First-principles data

* KMgBO3 (space group P2_13): Boltzmann equation in r2SCAN off-diagonal share of the lattice thermal conductivity at 300 K from r2SCAN Boltzmann transport 15.70 %, κL anisotropy (max/min) at 300 K from the r²SCAN phonon BTE 1.00, lattice thermal conductivity along the least conductive direction at 300 K (BTE, r2SCAN) 2.43 W/m·K, mean phonon Γ/ω at 300 K (r2SCAN BTE) 3.09 %, orientation-averaged phonon thermal conductivity at 300 K from r²SCAN Boltzmann transport calculations 2.43 W/m·K
* PdTeCl2 (space group P-1): Boltzmann equation in r2SCAN+rVV10 off-diagonal share of the lattice thermal conductivity at 300 K from r2SCAN Boltzmann transport 5.00 %, κL anisotropy (max/min) at 300 K from the r²SCAN phonon BTE 4.25, lattice thermal conductivity along the least conductive direction at 300 K (dispersion-corrected r2SCAN) 0.88 W/m·K, mode-averaged phonon linewidth normalized by frequency at 300 K in r2SCAN with van der Waals corrections 1.9 %, orientation-averaged phonon thermal conductivity at 300 K from r²SCAN Boltzmann transport calculations 2.15 W/m·K
* Mg4TiN4 (space group P-1): Boltzmann equation in r2SCAN off-diagonal share of the lattice thermal conductivity at 300 K from r2SCAN Boltzmann transport 4.65 %, κL anisotropy (max/min) at 300 K from the r²SCAN phonon BTE 1.23, lattice thermal conductivity along the least conductive direction at 300 K (BTE, r2SCAN) 11.86 W/m·K, mean phonon Γ/ω at 300 K (r2SCAN BTE) 1.14 %, orientation-averaged phonon thermal conductivity at 300 K from r²SCAN Boltzmann transport calculations 12.94 W/m·K
* zinc-blende AlP (space group F-43m): Boltzmann equation in r2SCAN off-diagonal share of the lattice thermal conductivity at 300 K from r2SCAN Boltzmann transport 0.43 %, κL anisotropy (max/min) at 300 K from the r²SCAN phonon BTE 1.00, lattice thermal conductivity along the least conductive direction at 300 K (BTE, r2SCAN) 106.58 W/m·K, mean phonon Γ/ω at 300 K (r2SCAN BTE) 0.28 %, κl,avg at T = 300 K (r²SCAN) 106.6 W/m·K; vs observed: thermal conductivity 90 W/(m K) (zincblende, 298 K)
* 2H-WSe2 (space group P6_3/mmc): Boltzmann equation in r2SCAN+rVV10 off-diagonal share of the lattice thermal conductivity at 300 K from r2SCAN Boltzmann transport 0.08 %, κL anisotropy (max/min) at 300 K from the r²SCAN phonon BTE 21.11, lattice thermal conductivity along the least conductive direction at 300 K (BTE, r2SCAN) 2.72 W/m·K, mean phonon Γ/ω at 300 K (r2SCAN BTE) 0.21 %, average κ_lat (r2SCAN+vdW, 300 K) 39.2 W/m·K; vs observed: thermal conductivity 40 W/(m K) (in the basal plane, 295 K, time-domain thermoreflectance)
* HgZnBe2Se4 (space group I-42m): Boltzmann equation in r2SCAN+rVV10 off-diagonal share of the lattice thermal conductivity at 300 K from r2SCAN Boltzmann transport 2.05 %, κL anisotropy (max/min) at 300 K from the r²SCAN phonon BTE 1.88, lattice thermal conductivity along the least conductive direction at 300 K (BTE, r2SCAN) 2.93 W/m·K, mean phonon Γ/ω at 300 K (r2SCAN BTE) 1.37 %, orientation-averaged phonon thermal conductivity at 300 K from r²SCAN Boltzmann transport calculations 4.65 W/m·K, average κ_lat (r2SCAN+vdW, 300 K, grain size 50 nm) 2.3 W/m·K
* Si2Te3 (space group P-31m): Boltzmann equation in r2SCAN+rVV10 off-diagonal share of the lattice thermal conductivity at 300 K from r2SCAN Boltzmann transport 5.01 %, mean phonon Γ/ω at 300 K (r2SCAN BTE) 2.99 %
* Ba2MnTe3 (space group Pnma): Boltzmann equation in r2SCAN off-diagonal share of the lattice thermal conductivity at 300 K from r2SCAN Boltzmann transport 11.33 %, mean phonon Γ/ω at 300 K (r2SCAN BTE) 1.53 %
* MgSnN2 (space group Pna21): Boltzmann equation in r2SCAN off-diagonal share of the lattice thermal conductivity at 300 K from r2SCAN Boltzmann transport 0.21 %, κL anisotropy (max/min) at 300 K from the r²SCAN phonon BTE 1.10, lattice thermal conductivity along the least conductive direction at 300 K (BTE, r2SCAN) 43.35 W/m·K, mean phonon Γ/ω at 300 K (r2SCAN BTE) 0.36 %, orientation-averaged phonon thermal conductivity at 300 K from r²SCAN Boltzmann transport calculations 44.95 W/m·K
* Gd3As2Te (space group P-3m1): Boltzmann equation in r2SCAN off-diagonal share of the lattice thermal conductivity at 300 K from r2SCAN Boltzmann transport 0.68 %, mean phonon Γ/ω at 300 K (r2SCAN BTE) 0.43 %
* delafossite CuScO2 (space group R-3m): Boltzmann equation in r2SCAN off-diagonal share of the lattice thermal conductivity at 300 K from r2SCAN Boltzmann transport 0.66 %, lattice thermal conductivity along the least conductive direction at 300 K (BTE, r2SCAN) 19.47 W/m·K, mean phonon Γ/ω at 300 K (r2SCAN BTE) 1.56 %, κl,avg at T = 300 K (r²SCAN) 22.9 W/m·K
* CuAlSeS (space group I2_12_12_1): Boltzmann equation in r2SCAN off-diagonal share of the lattice thermal conductivity at 300 K from r2SCAN Boltzmann transport 2.36 %, κL anisotropy (max/min) at 300 K from the r²SCAN phonon BTE 1.05, lattice thermal conductivity along the least conductive direction at 300 K (r2SCAN) 5.03 W/m·K, mean phonon Γ/ω at 300 K (r2SCAN BTE) 2.72 %, orientation-averaged phonon thermal conductivity at 300 K from r²SCAN Boltzmann transport calculations 5.16 W/m·K
* AgAl3As2Te2 (space group P-4m2): Boltzmann equation in r2SCAN off-diagonal share of the lattice thermal conductivity at 300 K from r2SCAN Boltzmann transport 3.00 %, κL anisotropy (max/min) at 300 K from the r²SCAN phonon BTE 3.16, lattice thermal conductivity along the least conductive direction at 300 K (BTE, r2SCAN) 1.21 W/m·K, mean phonon Γ/ω at 300 K (r2SCAN BTE) 1.90 %, orientation-averaged phonon thermal conductivity at 300 K from r²SCAN Boltzmann transport calculations 2.95 W/m·K, r2SCAN orientationally averaged lattice thermal conductivity κ_lat for 20 nm grains at 300 K 1.5 W/m·K
* AgCuHgGeSe4 (space group I-4): Boltzmann equation in r2SCAN+rVV10 off-diagonal share of the lattice thermal conductivity at 300 K from r2SCAN Boltzmann transport 19.00 %, mean phonon Γ/ω at 300 K (r2SCAN BTE) 6.00 %
* LaBiS3 (space group P2_1/m): Boltzmann equation in r2SCAN+rVV10 off-diagonal share of the lattice thermal conductivity at 300 K from r2SCAN Boltzmann transport 11.66 %, ratio of the largest to the smallest principal lattice thermal conductivity at 300 K in r2SCAN with van der Waals interactions 1.97, lattice thermal conductivity along the least conductive direction at 300 K (dispersion-corrected r2SCAN) 1.39 W/m·K, mode-averaged phonon linewidth normalized by frequency at 300 K in r2SCAN with van der Waals corrections 3.5 %, orientation-averaged phonon thermal conductivity at 300 K from r²SCAN Boltzmann transport calculations 1.99 W/m·K
* GaGe2As (space group I-42d): Boltzmann equation in r2SCAN+rVV10 off-diagonal share of the lattice thermal conductivity at 300 K from r2SCAN Boltzmann transport 1.10 %, κL anisotropy (max/min) at 300 K from the r²SCAN phonon BTE 1.12, lattice thermal conductivity along the least conductive direction at 300 K (BTE, r2SCAN) 24.94 W/m·K, mean phonon Γ/ω at 300 K (r2SCAN BTE) 0.60 %, average κ_lat (r2SCAN+vdW, 300 K) 27.0 W/m·K
* pyrite-type CdSe2: Boltzmann equation in r2SCAN+rVV10 off-diagonal share of the lattice thermal conductivity at 300 K from r2SCAN Boltzmann transport 13.01 %, κL anisotropy (max/min) at 300 K from the r²SCAN phonon BTE 1.00, lattice thermal conductivity along the least conductive direction at 300 K (BTE, r2SCAN) 1.71 W/m·K, mean phonon Γ/ω at 300 K (r2SCAN BTE) 4.30 %, average κ_lat (r2SCAN+vdW, 300 K) 1.71 W/m·K
* KCuTe (space group P6_3/mmc): Boltzmann equation in r2SCAN off-diagonal share of the lattice thermal conductivity at 300 K from r2SCAN Boltzmann transport 2.12 %, κL anisotropy (max/min) at 300 K from the r²SCAN phonon BTE 3.33, lattice thermal conductivity along the least conductive direction at 300 K (BTE, r2SCAN) 1.11 W/m·K, mean phonon Γ/ω at 300 K (r2SCAN BTE) 2.17 %, orientation-averaged phonon thermal conductivity at 300 K from r²SCAN Boltzmann transport calculations 2.83 W/m·K
* wurtzite ZnS (space group P63mc): Boltzmann equation in r2SCAN off-diagonal share of the lattice thermal conductivity at 300 K from r2SCAN Boltzmann transport 0.20 %, κL anisotropy (max/min) at 300 K from the r²SCAN phonon BTE 1.04, lattice thermal conductivity along the least conductive direction at 300 K (BTE, r2SCAN) 36.53 W/m·K, mode-averaged phonon linewidth normalized by frequency at 300 K with the r2SCAN meta-GGA 1.8 %, orientation-averaged phonon thermal conductivity at 300 K from r²SCAN Boltzmann transport calculations 36.98 W/m·K; vs observed: ZnS (phase not stated): thermal conductivity 26.5 W/(m K) (273 K)
* chalcopyrite BeSiP2: Boltzmann equation in r2SCAN off-diagonal share of the lattice thermal conductivity at 300 K from r2SCAN Boltzmann transport 0.40 %, κL anisotropy (max/min) at 300 K from the r²SCAN phonon BTE 1.06, lattice thermal conductivity along the least conductive direction at 300 K (BTE, r2SCAN) 123.86 W/m·K, mean phonon Γ/ω at 300 K (r2SCAN BTE) 0.24 %, orientation-averaged phonon thermal conductivity at 300 K from r²SCAN Boltzmann transport calculations 126.26 W/m·K, r2SCAN orientationally averaged lattice thermal conductivity κ_lat for 20 nm grains at 300 K 11.7 W/m·K
* Rb2Sn2O3 (space group I2_13): Boltzmann equation in r2SCAN+rVV10 off-diagonal share of the lattice thermal conductivity at 300 K from r2SCAN Boltzmann transport 15.25 %, κL anisotropy (max/min) at 300 K from the r²SCAN phonon BTE 1.00, lattice thermal conductivity along the least conductive direction at 300 K (BTE, r2SCAN) 1.35 W/m·K, mean phonon Γ/ω at 300 K (r2SCAN BTE) 4.60 %, orientation-averaged phonon thermal conductivity at 300 K from r²SCAN Boltzmann transport calculations 1.35 W/m·K
* Pb2TeO5 (space group C2/c): Boltzmann equation in r2SCAN off-diagonal share of the lattice thermal conductivity at 300 K from r2SCAN Boltzmann transport 26.28 %, κL anisotropy (max/min) at 300 K from the r²SCAN phonon BTE 1.84, lattice thermal conductivity along the least conductive direction at 300 K (r2SCAN) 1.03 W/m·K, mean phonon Γ/ω at 300 K (r2SCAN BTE) 5.11 %, orientation-averaged phonon thermal conductivity at 300 K from r²SCAN Boltzmann transport calculations 1.39 W/m·K
* AlGeAs (space group R3m): Boltzmann equation in r2SCAN off-diagonal share of the lattice thermal conductivity at 300 K from r2SCAN Boltzmann transport 0.11 %, κL anisotropy (max/min) at 300 K from the r²SCAN phonon BTE 1.65, lattice thermal conductivity along the least conductive direction at 300 K (BTE, r2SCAN) 32.42 W/m·K, mean phonon Γ/ω at 300 K (r2SCAN BTE) 0.32 %, κl,avg at T = 300 K (r²SCAN) 46.4 W/m·K
* HoBi(AsO4)2 (space group I-4m2): Boltzmann equation in r2SCAN off-diagonal share of the lattice thermal conductivity at 300 K from r2SCAN Boltzmann transport 6.74 %, κL anisotropy (max/min) at 300 K from the r²SCAN phonon BTE 1.34, lattice thermal conductivity along the least conductive direction at 300 K (BTE, r2SCAN) 4.91 W/m·K, mean phonon Γ/ω at 300 K (r2SCAN BTE) 2.09 %, orientation-averaged phonon thermal conductivity at 300 K from r²SCAN Boltzmann transport calculations 5.47 W/m·K, r2SCAN orientationally averaged lattice thermal conductivity κ_lat for 20 nm grains at 300 K 2.51 W/m·K